When the Mg-Ag-In compound Mg3Ag4In in R-3m is calculated with DFT (r2SCAN), the DOS near EF (about ±0.2 eV) is 0.240 states/eV per atom.
We ran DFT (LDA) on B3 aluminium phosphide (ε_biax = +2.4% in the (110) plane) and found that its cell volume per atom is 21 Å^3/atom.
Measurements on Sn3N4 (Fd-3m) find a band gap of 1.6 eV (powder, soft X-ray absorption and emission spectroscopy). We ran DFT-PBE on β-tin(IV) nitride in P63/m (remark: doubtful: the gap is so narrow that the bands may be crossed or inverted) and found that its calculated lowest direct band-gap energy E_dir is 0.019 eV.
When NbN (phase not stated) is measured, the formation enthalpy is -235.1 kJ/mol (298 K). When niobium mononitride in P63mc is calculated with DFT-PBE, the heat of formation is -1.0 eV atom⁻¹.
When vacancy-ordered double perovskite cesium hexachlorotellurate is calculated with DFT (LDA), the mean high-frequency relative permittivity is 3.443.
We ran revPBE+D3 on GaAlNP in Pmc21 (-0.75% biaxial strain in the (001) plane) and found that its calculated lowest direct band-gap energy E_dir is 0.397 eV.
When Ni3CoGe2Si2 in Pm is calculated with DFT-PBEsol, the ⟨d⟩ from the Co site to its 10 NNs is 2.491 angstrom.
We ran DFT-PBE on Sr3Ti2SnO9 (strontium titanium tin oxide) in P4/mmm and found that its lowest zone-centre optic mode frequency (negative when imaginary) is -180.4 1/cm, its mean high-frequency relative permittivity is 5.426, its long-wavelength index of refraction (isotropic average) is 2.329 and its Δn (ne − no) is -0.031.
When TaTiN2 (tantalum titanium nitride) in P4/mmm (ε_biax = +2.4% in the (001) plane) is calculated with DFT-PBEsol, the DOS near EF (about ±0.2 eV) is 0.433 states/eV per atom and the ⟨vF⟩ is 8.470 10⁵ m/s.
When CsCl-type HgLi in Pm-3m (under uniaxial strain of +1.5% in the [110] direction, other dimensions fixed) is calculated with PET-OMat-S (machine-learned potential) (remark: without LO-TO splitting), the highest phonon wavenumber at q = 0 (without LO–TO splitting) is 244 1/cm.
When the Ca-Co-Ni-Bi compound CaCoNiBi2 in I-4m2 is calculated with MACE-MPA-0 (machine-learned potential) (remark: doubtful: it relaxed to a cell whose proportions differ from the given one's by over 8%), the heat of formation is -0.1 eV atom⁻¹.
When HfZr6CN6 in Cm (+1.5% biaxial strain in the (100) plane, other dimensions held) is calculated with DFT (LDA), the average nearest-neighbor distance ⟨dNN⟩ is 2.262 angstrom, the shortest Hf–neighbor distance in the first coordination shell is 2.231 angstrom and the largest Hf–ligand distance in the first coordination shell is 2.301 angstrom.
We ran GFN1-xTB (tight binding) on AlB7N8 in Imm2 (at 4 GPa) (remark: doubtful: the gap is so narrow that the bands may be inverted) and found that its hole effective mass mh* harmonically averaged over directions is 1.506 mₑ.
When PdZrGeSi in Pm is calculated with PW91 (remark: doubtful: it includes the strain energy of another functional's geometry), the heat of formation is -0.4 eV atom⁻¹.
We ran MACE-MPA-0 (machine-learned potential) on YPdAlO4 (yttrium palladium aluminum oxide) in I4mm and found that its lowest zone-centre optic mode frequency (negative when imaginary) is 120.4 1/cm.
We ran DFT-PBEsol on Cd4TeS3 in P-43m (+2.4% uniaxial deformation along [111]) and found that its calculated lowest direct band-gap energy E_dir is 0.558 eV.